DFT results

We ran DFT-PBEsol on hexagonal Ti₄SnPN₂ (space group P-6m2) and found that its ΔHf is -1.41 eV per atom. When orthorhombic NiAl₃ (space group Cmcm) is calculated with DFT-r2SCAN, the cell volume per atom is 14.4 Å³/atom. We ran DFT-HSE06 on trigonal GaAl₂BSb₄ (space group P3m1) and found that its calculated bandgap is 0.00 eV. When m-LaNbO₄ (under biaxial strain of +1.2% in the (001) plane) is calculated with DFT-HSE06, the calculated minimum direct band gap is 5.589 eV. In experiments on unstrained LaNbO4 (monoclinic fergusonite, C2/c), the band gap is 4.35 eV (powder, UV-vis diffuse reflectance). We ran DFT-HSE06 on hexagonal TiNiAs (space group P6₃/mmc) (in the HfNiAs lattice) and found that its calculated bandgap is 0.00 eV. We ran rVV10 on monoclinic Sn₄Se₇S (space group Cm) and found that its cell volume per atom is 26.6 Å³/atom. We ran DFT-HSE06 on Hf5Ag (space group P4/mmm) (remark: without LO-TO splitting) and found that its top zone-centre optical mode is 145 1/cm. When tetragonal LaAgOSe (space group P4/nmm) is calculated with r2SCAN+D3(BJ)-ATM, the harmonic mean of the directional hole effective masses is 0.529 mₑ. When Sc2Ag2AlIn (space group Pm) is calculated with DFT-HSE06, the near-Fermi-level density of states (DOS, window half-width ≈ 0.4 eV) is 0.520 states/eV per atom and the mixing energy relative to ScAgIn and ScAgAl in the P-6m2 structure is 11.56 meV atom⁻¹. We ran PET-MAD-S 1.6 (machine-learned potential) on tetragonal Zn₂SnSiP₄ (space group I-4) and found that its bulk modulus B0 is 73 GPa. We ran revTPSS on InGaN2 (space group I-42d) and found that its calculated minimum direct band gap is 0.231 eV. When In0.5Ga0.5N (alloy, wurtzite, P63mc) is measured, the band gap is 1.75 eV (film, 295 K, optical absorption). We ran DFT-r2SCAN on Sr3S2Se (space group P-3m1) and found that its calculated minimum direct band gap is 3.216 eV. We ran DFT-r2SCAN on CsRbSr2Bi2 (space group P4mm) and found that its cell volume per atom is 49.4 Å³/atom. We ran DFT (LDA) on tetragonal BaS₃ (space group P-42₁m) (under biaxial strain of +0.5% in the (001) plane) and found that its strain energy Es is 0.155 meV atom⁻¹ and its average in-plane stress (σxx + σyy)/2 (tensile > 0) is 0.454 GPa. When cubic LiZrRhSi (space group F-43m) is calculated with DFT-r2SCAN, the mean phonon thermal conductivity κph at a temperature of 300 K is 12.47 W/mK and the mean κ_lat of the monoisotopic crystal at room temperature is 12.79 W/mK. We ran SevenNet-l3i5 (machine-learned potential) on trigonal Ca₂Au₂PSb (space group P3m1) (at a pressure of 1 GPa) and found that its cell volume per atom is 23.2 Å³/atom. We ran r2SCAN+D3(BJ) on orthorhombic RbKAlF₅ (space group Pmmm) and found that its CBM effective mass is 0.63 mₑ. We ran PET-OMat-S (machine-learned potential) on orthorhombic NiSiGe (space group Pmn2₁) (in the PtSiGe lattice) and found that its minimum optical phonon frequency ω_min at the Γ point (imaginary modes negative) is 58.14 1/cm. We ran DFT-r2SCAN on orthorhombic Fe₆MnPdB₄ (space group Amm2) and found that its near-Fermi-level density of states (DOS, window half-width ≈ 0.4 eV) is 0.483 states/eV per atom, its electron spin polarization in an energy window around EF is -38.53 %, its max. Γ phonon freq. (computed cell) is 537.5 1/cm, its highest spin magnetic moment among all atomic sites is 2.767 Bohr magnetons and its mixing energy relative to Fe₃MnB₂ and Fe₃PdB₂ in the Fmm2 structure is 0.535 meV atom⁻¹. We ran DFT-PBEsol on orthorhombic Ca₅TeSe₄ (space group Immm) (at a pressure of 1 GPa) and found that its static dielectric constant ε0 is 12.2. When RhAuCuZn (space group Pmmm) is calculated with rMS-RPBEl, the near-Fermi-level density of states (DOS, window half-width ≈ 0.2 eV) is 0.561 states/eV per atom and the mean Fermi speed is 4.327 10⁵ m/s. When monoclinic BaSr₃Ga₄In₄ (space group Pm) is calculated with DFT-PBEsol, the bulk modulus B0 is 42 GPa. When trigonal HfV₂S₃Se₃ (space group P3m1) (in the HfSn₂S₃Se₃ lattice) is calculated with HSE06+D3(BJ), the net spin moment is 0.27 Bohr magnetons per atom. We ran WC on rhombohedral BaMoF₆ (space group R-3m) (remark: without LO-TO splitting) and found that its top zone-centre optical mode is 615 1/cm. When orthorhombic TaVAsP (space group Imm2) is calculated with rSCAN, the ΔHf is -0.78 eV per atom. We ran DFT-r2SCAN on zinc-blende ZnSe (space group F-43m) (at 2 GPa) (remark: without LO-TO splitting) and found that its top zone-centre optical mode is 215 1/cm. In the lab, ZnSe (zincblende, F-43m) at ambient pressure shows a highest zone-centre phonon of 207 cm⁻¹ (Raman scattering). When trigonal In₅GaP₄As₂ (space group P3m1) is calculated with CAM-B3LYP, the calculated minimum direct band gap is 3.034 eV. We ran HISS on cubic MnCoNiMg (space group F-43m) (remark: doubtful) and found that its cell volume per atom is 14.4 Å³/atom. When hexagonal CsSrCO₃F (space group P-6m2) (under biaxial strain of +1.5% in the (11-20) plane) is calculated with DFT-r2SCAN, the cell volume per atom is 17.9 Å³/atom. We ran PET-OMat-S (machine-learned potential) on rhombohedral CoPtGe₂Si₂ (space group R-3m) and found that its minimum optical phonon frequency ω_min at the Γ point (imaginary modes negative) is 68.30 1/cm. We ran r2SCAN+D4 on RbSbO2 (space group C2/c) (remark: without LO-TO splitting) and found that its top zone-centre optical mode is 620 1/cm. We ran DFT-PBEsol on trigonal K₃ClBr₂ (space group P-3m1) and found that its ΔHf is -1.89 eV per atom.